Simulation summary

We ran DFT (r2SCAN) on Sr2AlTaO6 [P4/mmm, #123] (+1.5% biaxial strain in the (110) plane) and found that its computed band gap is 1.46 eV. We ran HSE06@PBE on ZnCd3S4 [Amm2, #38] (Ima2 order) and found that its computed band gap is 2.02 eV. We ran MACE-MPA-0 (machine-learned potential) on TiTaGe2Si2 [F222, #22] (-1.6% biaxial strain in the (001) plane) and found that its volume is 14.9 Å³ per atom. When tetragonal BaTiO3 [P4mm, #99] (+2.4% biaxial strain in the (100) plane, other dimensions held) is calculated with HSEsol (remark: doubtful: it includes the strain energy of another functional's geometry), the energy relative to the unstrained cell is 15.35 meV/atom. When MoSeTe [P63mc, #186] (-0.5% biaxial strain in the (0001) plane) is calculated with PET-OMat-S+D3(BJ) (machine-learned potential), the volume is 21.6 Å³ per atom. When wurtzite InN [P63mc, #186] is calculated with DFT (PBE), the elastic constant C44 is 46.34 GPa, the Poisson's ratio (Hill average) is 0.311, the Vickers hardness (empirical estimate) is 7.914 GPa, the longitudinal speed of sound in a polycrystal is 5.363 km/s, the transverse speed of sound in a polycrystal is 2.808 km/s and the elastic Debye temperature is 370.4 K. In experiments on it, the Vickers hardness is 11.2 GPa and the Debye temperature is 660 K (298 K). In experiments on InN (P63mc), the C44 is 55 GPa (film, grazing-incidence inelastic x-ray scattering). When Cs2AuF4 [I4/mmm, #139] is calculated with DFT (PBEsol), the density of states within about 0.2 eV of the Fermi level is 0.405 states/eV per atom. We ran DFT (PBE) on a sheet of Al2SeS and found that its lowest optical phonon at the zone centre (negative if imaginary) is 71.98 cm⁻¹.